According to HSE06+D3(BJ)-ATM, the (010) surface of rhombohedral magnesium zinc telluride Mg2Zn3Te5 (R3m, no. 160) (8.7 Å thick film) has a computed minimum direct band gap of 3.108 eV.
At the HSE06@PBE level, the (010) surface of In2GaAl2P5 (Cm) (7.9 Å film) shows a computed minimum direct band gap of 2.364 eV.
At the HSE06@PBE level, rhombohedral indium selenide InSe (R3m, no. 160) shows a computed minimum direct band gap of 0.889 eV. In experiments on it, the smallest direct gap is 1.35 eV (rhombohedral).
According to PBE+D3(BJ), orthorhombic BiSrO2I (Cmcm, no. 63) has a computed minimum direct band gap of 3.278 eV.
At the HSE06 level, beta-HgS shows a computed minimum direct band gap of 0.433 eV. Measurements on HgS (F-43m) find an optical gap of 0.54 eV (film, absorption edge from transmission and reflection).
According to rev-vdW-DF2, the (010) surface of GeSnO4 (Cmmm) (6.6 Å film) has a computed minimum direct band gap of 1.394 eV.
At the PBE0@PBE level, the (11-20) surface of Al2PSb (R3m) (12.4 Å film) shows a computed minimum direct band gap of 2.321 eV.
At the HSE06@PBE level, the (010) surface of m-HfO2 (5.2 Å thick film) shows a computed minimum direct band gap of 3.431 eV. When bulk HfO2 (monoclinic, P21/c) is measured, the smallest direct gap is 5.61 eV (powder, 300 K, diffuse reflectance).
At the HSE06@PBE level, a two-dimensional crystal of monoclinic SnGeSb4Te8 (P2/m, no. 10) (1-layer slab) shows a computed minimum direct band gap of 1.016 eV.
According to rSCAN, the (001) surface of α-cristobalite GeO2 (P41212, no. 92) (12.6 Å thick film) has a computed minimum direct band gap of 2.716 eV. Experiment gives bulk GeO2 (rutile, P42/mnm) a band gap of 4.68 eV (10 K, optical absorption).
At the r2SCAN+D3(BJ) level, AlSe (C2/m) shows a computed minimum direct band gap of 2.525 eV.
According to HSE06, orthorhombic SnPb2SeTe2 (Imm2, no. 44) has a computed minimum direct band gap of 0.559 eV.
According to PBE0@PBE, the (11-20) surface of hexagonal LiBC (P63/mmc, no. 194) (4.1 Å thick film) has a computed minimum direct band gap of 1.695 eV.
According to PBE, the (110) surface of zircon-type ScPO4 (9.3 Å thick film) has a computed minimum direct band gap of 4.293 eV.
According to PBE0@PBE, the (100) surface of orthorhombic gallium aluminum phosphide Ga4AlP5 (Imm2, no. 44) (3.9 Å thick film) has a computed minimum direct band gap of 3.401 eV.
At the PBE level, the (110) surface of tetragonal Pb2TeS (P4/mmm, no. 123) (9.5 Å thick film) shows a computed minimum direct band gap of 0.325 eV.
At the vdW-DF-cx level, a two-dimensional crystal of monoclinic Bi2Sb2SeTe5 (Pm, no. 6) (2-layer stack) shows a computed minimum direct band gap of 0.534 eV.
At the LDA level, the (11-20) surface of CuPt-ordered GaInSb2 (4.5 Å thick film) shows a computed minimum direct band gap of 1.324 eV. Experiment gives bulk Ga0.5In0.5Sb (alloy, F-43m) a band gap of 0.43 eV.
At the PBEsol level, the (100) surface of monoclinic hafnium titanium oxide HfTiO4 (P21, no. 4) (14.6 Å thick film) shows a computed minimum direct band gap of 2.308 eV.
At the HSE06@PBE level, the (100) surface of orthorhombic Al5NP4 (Imm2, no. 44) (7.5 Å thick film) shows a computed minimum direct band gap of 2.349 eV.
According to PBE+D3(BJ), the (10-10) surface of 2H-GaSb (3.7 Å thick film) has a computed minimum direct band gap of 1.684 eV. As measured, GaSb (P63mc) has a band gap of 0.84 eV (nanostructure, monochromated valence EELS onset).
According to PBE0@PBE, the (11-20) surface of rhombohedral lithium indium oxide LiInO2 (R-3m, no. 166) (6.4 Å thick film) has a computed minimum direct band gap of 3.884 eV.
At the HSE06 level, the (110) surface of cubic magnesium silicide Mg2Si (Fm-3m, no. 225) (6.7 Å thick film) shows a computed minimum direct band gap of 0.312 eV. Experiment gives bulk Mg2Si (fluorite, Fm-3m) a smallest direct gap of 2.1 eV (Γ15 to Γ1 transition, from optical spectra).
At the PBEsol level, B1 KI shows a computed minimum direct band gap of 3.896 eV. When KI (Fm-3m) is measured, the band gap is 6.3 eV.
At the r²SCAN level, trigonal scandium gallium nitride ScGaN2 (P3m1, no. 156) shows a computed minimum direct band gap of 2.669 eV.
At the PBE+D3(BJ) level, a two-dimensional crystal of orthorhombic Sb2Te3 (Pnma, no. 62) (1-layer slab) shows a computed minimum direct band gap of 0.824 eV.
According to PBE0@PBE, rhombohedral Sb2SeTe2 (R3m, no. 160) has a computed minimum direct band gap of 0.627 eV. In experiments on Sb2SeTe2 (R-3m), the band gap is 0.34 eV (296 K, optical transmission).
At the PBE+D3(BJ) level, a slab model of the (11-20) surface of AlBN2 (approximately 9 Å thick, {110} in cubic notation, with antimony replacing the outermost nitrogen) shows a computed minimum direct band gap of 1.235 eV.
According to PBEsol, orthorhombic indium gallium arsenide InGa2As3 (Imm2, no. 44) (remark: doubtful: the gap is so narrow that the bands may be crossed or inverted) has a computed minimum direct band gap of 0.032 eV.
At the PBE level, the (11-20) surface of rhombohedral In2PSb (R3m, no. 160) (4.4 Å thick film) shows a computed minimum direct band gap of 1.621 eV.
According to PBE, the (010) surface of monoclinic Si2CGe (Cm, no. 8) (8.6 Å thick film) (remark: doubtful: the gap is so narrow that the bands may be crossed or inverted) has a computed minimum direct band gap of 0.287 eV.
According to HSE06@PBE, orthorhombic gallium aluminum phosphide Ga2AlP3 (Imm2, no. 44) has a computed minimum direct band gap of 2.693 eV.